DFT results

PBE+D3(BJ) gives ZrTe2 (P-3m1) a D(E) averaged from about 0.2 eV below to about 0.2 eV above E$_{F}$ of 0.337 states/eV per atom, a mean magnitude of the group velocity on the Fermi surface of 5.361 10⁵ m/s, an isotropically averaged Drude plasma energy of 3.155 eV, an in-plane Drude plasma frequency of 3.557 eV, an unscreened plasma frequency along c of 2.136 eV and a bulk resistivity × MFP, directional mean of 28.63 10⁻¹⁶ Ω m².

SevenNet-l3i5 (machine-learned potential) gives LaYV2O6 (P-3m1) a V/N of 14 Å^3/atom.

LDA predicts that trigonal Fe$_{3}$Co$_{2}$Ni (P$\bar{3}$m1) has a D(E) averaged from about 0.2 eV below to about 0.2 eV above E$_{F}$ of 1.242 states/eV per atom, a DOS spin polarization near E$_{F}$ of -75.37 % and a maximum atom-resolved spin moment of 2.515 μ_B.

HSE06 predicts that cubic Al$_{3}$ScN$_{4}$ (P$\bar{4}$3m) has a calculated E$_{g}$ (direct) of 4.842 eV.

PBEsol gives Ga5AlP6 (Cm) a heat of formation of -0.4 eV atom⁻¹.

optB88-vdW predicts that NbTi3C2Si2 (Pmm2) (+1% biaxial strain in the (010) plane) has a calculated band gap of 0.0 eV.

PBE gives 2H-SiC (starting from the wurtzite structure) a V/N of 11 Å^3/atom. Experiment gives it a volume of 10.34 Å³/atom (diffraction).

PBE+D3(BJ) gives hexagonal GeSiC$_{2}$ (P$\bar{6}$m2) (-1% strain applied along the [0001] axis) a softest optical mode frequency at q = 0 (negative if unstable) of 48.28 cm-1, a one-third of the trace of the high-frequency dielectric tensor of 9.357 and a long-wavelength index of refraction (isotropic average) of 3.059.

PBEsol gives omega-phase Zr an elastic stiffness constant C$_{13}$ of 51.48 GPa, an elastic stiffness constant C$_{33}$ of 204.8 GPa, an elastic stiffness constant C$_{44}$ of 29.81 GPa, a Poisson's ratio from the Hill-averaged bulk and shear moduli of 0.316, an aggregate compressional wave velocity V$_{P}$ of 4.865 km s⁻¹ and an isotropic aggregate V$_{S}$ of 2.526 km s⁻¹. Experiment gives it a Poisson's ratio of 0.311 (ultrasonic velocities), a longitudinal speed of sound of 4.996 km/s (polycrystal, ultrasonic interferometry at about 7-11 GPa) and a transverse speed of sound of 2.616 km/s (polycrystal, ultrasonic interferometry at about 7-11 GPa).

PW91 gives a sheet of WMoO6 (+1.2% uniaxial strain along a shortest lattice vector) (remark: doubtful) an electron affinity χ of 7.0 eV.

PET-OMat-S (machine-learned potential) predicts that Pb3SeTe2 (P-6m2) (on the lattice of Ca3SeTe2) has an elastic stiffness constant C$_{44}$ of 35.46 GPa.

PBE predicts that hexagonal Cd$_{3}$B$_{2}$Sn$_{3}$C$_{2}$ (P$\bar{6}$m2) (+1.6% biaxial (0001) strain at constant perpendicular cell length) has a mean distance to the closest neighbouring atom of 2.360 Å, a minimum first-shell distance around C of 2.270 Å and a maximum distance from C to its first-shell neighbors of 2.518 Å.

PBE gives trigonal HgCd$_{3}$S$_{2}$Se$_{2}$ (P3m1) (+2% biaxial strain parallel to (0001)) a V/N of 29 Å^3/atom.

PBE predicts that GaAlO3 (Cm) (at 20 GPa) (remark: doubtful: the result may have an error that comes from the set-up or the analysis) has a maximum distance from Ga to its first-shell neighbors of 2.082 Å.

r2SCAN+D3(BJ) predicts that WTe2 (Pmn21) (-1.2% biaxial strain in the (001) plane) has a V/N of 26 Å^3/atom.

GFN1-xTB (tight binding) gives monoclinic HfTi$_{3}$C$_{4}$ (C2/m) (remark: without LO-TO splitting) an ω$_{max}$(Γ) of 634 cm-1.